{"compound": "high-temperature tetragonal niobium oxyphosphate", "system": "Hf incorporated on the Nb sublattice, 1 out of 4", "method": "PBEsol", "a [Å]": 6.493, "c-axis lattice parameter [Å]": 4.043, "average distance from the dopant site to its 5 nearest neighbors [Å]": 2.021, "ΔV/V (per-atom volumes) [%]": 1.092}
{"compound": "Heusler-type trimanganese silicide", "method": "PBEsol", "remark": "doubtful", "a [Å]": 5.566, "density ρ [g/cm³]": 7.429, "average nearest-neighbour interatomic distance [Å]": 2.410, "shortest nearest-neighbor distance [Å]": 2.410, "experiment": "a = 5.72 Å (cubic AlFe3-type, powder, 300 K, X-ray diffraction), density 6.6 g/cm³ (cubic)"}
{"compound": "InFe3O6", "space_group": "R3", "system": "Mg incorporated on the In sublattice, 1 out of 4", "method": "PBEsol", "a [Å]": 5.080, "c-axis lattice parameter [Å]": 13.74, "average distance from the dopant site to its 6 nearest neighbors [Å]": 2.115, "ΔV/V (per-atom volumes) [%]": -1.894}
{"compound": "fcc magnesium", "system": "substitutional Li atom, 1 out of 27", "method": "r²SCAN", "a [Å]": 4.474, "average distance from the dopant site to its 12 nearest neighbors [Å]": 3.150, "ΔV/V (per-atom volumes) [%]": -0.621}
{"compound": "Ti2SiGe", "space_group": "Pmmm", "system": "Ga substituting for Ge, 1 in 8", "method": "PBEsol", "a [Å]": 3.644, "lattice constant b [Å]": 3.782, "c-axis lattice parameter [Å]": 4.300, "average distance from the dopant site to its 12 nearest neighbors [Å]": 2.754, "ΔV/V (per-atom volumes) [%]": -0.361}
{"compound": "WSiC2", "space_group": "R3m", "method": "r²SCAN", "a [Å]": 3.101, "c-axis lattice parameter [Å]": 16.77}
{"compound": "Co3PdGeSi3", "space_group": "R3", "system": "Sb incorporated on the Ge sublattice, 1 out of 4", "method": "PBEsol", "a [Å]": 6.403, "c-axis lattice parameter [Å]": 8.070, "average distance from the dopant site to its 13 nearest neighbors [Å]": 2.705, "ΔV/V (per-atom volumes) [%]": 2.025}
{"compound": "WMoSi4", "space_group": "Cmmm", "method": "PBEsol", "a [Å]": 4.523, "lattice constant b [Å]": 7.822, "c-axis lattice parameter [Å]": 4.523, "density ρ [g/cm³]": 8.139, "average nearest-neighbour interatomic distance [Å]": 2.591, "shortest nearest-neighbor distance [Å]": 2.583}